Simulation summary

According to r²SCAN, hexagonal LiCaBO3 (P-6, no. 174) has a calculated smallest direct gap of 5.00 eV. According to r²SCAN, monoclinic TlThF5 (C2/m, no. 12) has an atomic volume of 17.2 Å3/atom. At the r²SCAN level, FeCoNiSi (F-43m) shows a net magnetization of 0.00 μB per atom. According to r²SCAN, tetragonal Co2AuBe2 (I4/mmm, no. 139) has a heat of formation of -0.10 eV/atom. At the r²SCAN level, hexagonal Co3W4N8 (P63/mmc, no. 194) shows an atomic volume of 10.0 Å3/atom. At the PBE level, monoclinic Ni3Ta2S8 (C2/m, no. 12) shows a net magnetization of 0.00 μB per atom. According to r²SCAN, rhombohedral Ru3SnGeS2 (R-3m, no. 166) has a crystal density of 7.90 g/cc, an energy relative to the most stable decomposition products of 208 meV/atom, an energy of cohesion of 4.77 eV/atom and a total DOS at the Fermi energy of 0.24 per eV per atom. At the r²SCAN level, tetragonal AuPS4 (P42/mcm, no. 132) shows a heat of formation of -0.20 eV/atom. At the r²SCAN level, NaCl-type GdO shows an elastic shear modulus of 84 GPa and a Young's modulus E of 212 GPa. At the r²SCAN+U level, tetragonal Rb2KMnF6 (I4/m, no. 87) shows an atomic volume of 17.3 Å3/atom. At the r²SCAN level, CsCu2ClF5 (Cc) shows a calculated bandgap of 0.15 eV. According to DD-r²SCANH with spin-orbit coupling, MgZrF6 (P42/m) has a calculated bandgap of 11.60 eV. At the r²SCAN+U level, SrYFeO4 (Pmma) shows a crystal density of 5.04 g/cc and an energy relative to the most stable decomposition products of 81 meV/atom. According to PBEsol, Li2Cu5S5 (P3m1) has a crystal density of 4.47 g/cc and a total DOS at the Fermi energy of 0.67 per eV per atom. According to PBE, tetragonal KBiF6 (P42/mcm, no. 132) has an atomic volume of 19.2 Å3/atom. In the lab, KBiF6 (P-4c2) shows a volume of 17.33 Å³/atom (diffraction). According to HSE06, rhombohedral Mn2ScTaO6 (R3, no. 146) has a calculated bandgap of 4.22 eV. At the r²SCAN level, BaBe2B2O6 (P42/nmc) shows a crystal density of 4.09 g/cc, an energy relative to the most stable decomposition products of 126 meV/atom and an energy of cohesion of 6.38 eV/atom. According to r²SCAN+rVV10, tetragonal MgMn3Te4 (I-42m, no. 121) has a crystal density of 4.87 g/cc, an energy relative to the most stable decomposition products of 52 meV/atom and an energy of cohesion of 3.41 eV/atom. At the r²SCAN+rVV10 level, Pb2PtI6 (P-1) shows a net magnetization of 0.00 μB per atom. According to DD-r²SCANH, Na2MgC4 (P42/nnm) has a calculated bandgap of 7.08 eV. At the r²SCAN+rVV10 level, monoclinic Hf3Te2S2Br4 (P2/m, no. 10) shows a crystal density of 6.12 g/cc, an energy relative to the most stable decomposition products of 23 meV/atom and an energy of cohesion of 4.83 eV/atom. At the r²SCAN level, KMn4AsSe3 (Pmc21) shows a net magnetization of 0.00 μB per atom. According to r²SCAN+U, tetragonal Mn5H2F8 (I41md, no. 109) has an atomic volume of 12.7 Å3/atom. According to HSE06, rhombohedral Tl3OI (R-3, no. 148) has a calculated smallest direct gap of 1.68 eV. According to PBEsol, monoclinic Ta3As2O10F (C2, no. 5) has a net magnetization of 0.00 μB per atom. At the HSE06 level, SrCdHf2O6 (Pmn21) shows a calculated bandgap of 4.65 eV. According to r²SCAN, monoclinic CuO (C2/c, no. 15) has a heat of formation of -0.67 eV/atom. Experimentally, CuO (monoclinic, C2/c) has a formation enthalpy of -155.2 kJ/mol (298 K). According to r²SCAN+rVV10, Cs3NaBr2 (P-3m1) has a maximum magnetic moment on an individual atom of 0.18 Bohr magnetons, a magnetization of 0.00 T, an abs((N_↑ − N_↓)/(N_↑ + N_↓)) at EF of 0.0 % and an E(lowest non-FM order) − E(FM) of -21 meV per magnetic atom. At the r²SCAN+rVV10 level, K2PdCl4 (P4/mmm) shows a crystal density of 2.76 g/cc, an energy relative to the most stable decomposition products of -47 meV/atom and an energy of cohesion of 3.31 eV/atom. In experiments on it, the density is 2.67 g/cm³ (flotation). According to r²SCAN, UCuAs2 (P4/nmm) (remark: the crystal is unstable) has an energy released on reaction with ice of 1.34 eV per molecule. At the r²SCAN level, hexagonal CeCo3P2 (P6/mmm, no. 191) (remark: the magnetic order is undecided) shows a maximum magnetic moment on an individual atom of 0.90 Bohr magnetons, a magnetization of 0.10 T and an abs((N_↑ − N_↓)/(N_↑ + N_↓)) at EF of 52 %. At the PBE level, orthorhombic BOI (Pmn21, no. 31) shows a net magnetization of 0.00 μB per atom.